DFT results

With DFT (r2SCAN), we obtain for Y$_4$BiS$_2$ (yttrium bismuth sulfide) [No. 63] an equilibrium crystal shape (ECS) elongation of 1.1, a flatness of the minimum-surface-energy crystal shape of 1.06, a percentage of total facet area from the dominant form in the equilibrium morphology of 52 %, an average surface energy of the equilibrium crystal shape of 0.849 J/m^2, an E$_{form}$ (5 nm NP) of -1.446 eV atom⁻¹ and a Wulff shape sphericity Ψ of 0.89. With DFT (r2SCAN), we obtain for the (301) surface of FeCo8 [I4/mmm] (remark: on (301), nearest to Co) a dissociative adsorption barrier of gas-phase H$_2$ (r2SCAN) of 0.022 eV. Calculations on the La-Rh-Bi compound La$_2$Rh$_3$Bi$_2$ [No. 199] with DFT (r2SCAN) yield a calculated density of 9.65 g/cm3, an E$_{hull}$ (compound itself excluded from the hull) of -27 meV/atom, a cohesive energy per atom of 4.87 eV atom⁻¹ and an electronic DOS g(E$_F$) of 0.43 per eV per atom. Calculations on the La-Au-Tl compound LaAuTl$_2$ [No. 63] with r2SCAN+rVV10 yield a modulus of rigidity of 23 GPa and an E of 62 GPa. With DFT (r2SCAN), we obtain for SrMgH$_4$ (strontium magnesium hydride) [No. 36] a cell volume per atom of 12.4 Å³ per atom. Calculations on a Bi-on-Se antisite defect ($\mathrm{Bi_{Se}}$) in Bi$_3$(Se$_2$O$_5$)(SeO$_3$)$_3$F [No. 4] with the study of a defect (r2SCAN, against HSE06's band edges, with one trapped carrier's self-interaction removed) yield a defect formation energy for a midgap Fermi level, minimized over the allowed atomic chemical potentials of 1.42 eV. Calculations on the V-Re-Ga compound V$_6$ReGa [No. 200] with DFT (r2SCAN) yield a modulus of rigidity of 87 GPa and an E of 230 GPa. Calculations on FeO (ferrous oxide) [No. 139] with r2SCAN+U yield a modulus of rigidity of 57 GPa and an E of 152 GPa. When FeO (cubic, Fm-3m) is measured, the shear modulus is 46.8 GPa (single crystal, isotropic average, zero-pressure intercept of linear fit below 4.7 GPa, GHz ultrasonic interferometry). Calculations on the In-Sn-Bi compound In$_4$SnBi$_4$ [No. 87] with r2SCAN+rVV10 yield a cell volume per atom of 28.7 Å³ per atom. Calculations on Th$_5$GeSb$_4$ [No. 87] with r2SCAN+rVV10 yield an E$_f$ of -1.06 eV atom⁻¹. Calculations on CePt$_3$B (cerium platinum boride) [No. 99] with DFT (r2SCAN) yield a calculated VBM–CBM gap of 0.00 eV. Experiment gives it a band gap of 0 eV (a metal, no gap). Calculations on the Y-Pt compound Y$_3$Pt [No. 62] with DFT (r2SCAN) yield a cell volume per atom of 28.0 Å³ per atom. With hybrid DFT (HSE06), we obtain for NdHfSbO$_6$ [No. 149] (remark: 4f levels left out) a calculated minimum direct band gap of 5.37 eV and a calculated band gap with SOC of 5.17 eV. Calculations on the neutral O vacancy ($\mathrm{V_{O}}$) in santarosaite (copper metaborate) (O-rich) with r2SCAN+U yield a formation energy E$_f$ of 4.18 eV. With r2SCAN+U, we obtain for TmMn$_2$O$_6$ (thulium manganese oxide) [No. 162] a cell volume per atom of 11.0 Å³ per atom. With the study of adsorption in HSE06 (starting from r2SCAN's structures), we obtain for the (010) face of Zr$_5$TiN$_6$ (zirconium titanium nitride) [No. 63] an E$_{ads}$(H) from HSE06 of -1.14 eV, an E$_{ads}$(S) from HSE06 of -3.24 eV and a HSE06 adsorption energy of H relative to that of S of 2.10 eV. With DFT-PBEsol, we obtain for BaMg$_4$Ge$_2$ (barium magnesium germanide) [No. 65] a B$_0$ of 45 GPa. Calculations on the (20-21) surface of WRu3 [P63/mmc] with DFT (r2SCAN) yield a surface energy γ of 3.00 J/m^2. With r2SCAN+rVV10, we obtain for β-magnesium arsenide a hydrogenic donor binding energy of 11.3 meV, a donor Bohr radius of 30.1 Å and an ε$_{static}$ (point-charge screening) of 21.1. With DFT (r2SCAN), we obtain for Ti16O [P-3m1] (no spin) a calculated density of 4.64 g/cm3, a cohesive energy per atom of 4.92 eV atom⁻¹ and an electronic DOS g(E$_F$) of 0.777 per eV per atom. With DFT (r2SCAN), we obtain for the (010) surface of Y3IrO [Cmcm] a WF of 3.12 eV. Calculations on Ba$_7$PbRu$_{16}$O$_{48}$ (barium lead ruthenium oxide) [No. 162] with DFT (r2SCAN) yield a maximum local magnetic moment of 1.37 μB and a saturation magnetisation μ_0M_s of 0.00 T. With HSE06+D3, we obtain for SiC3P4O12N8H20 [P1] a calculated minimum direct band gap of 4.95 eV, a calculated density of 1.85 g/cm3 and an E$_{hull}$ (compound itself excluded from the hull) of 158 meV/atom. With DFT (r2SCAN), we obtain for NdAlO3 [R-3c] an E$_f$ of -3.58 eV atom⁻¹. When it is measured, the formation enthalpy is -1794.1 kJ/mol (perovskite, 298 K).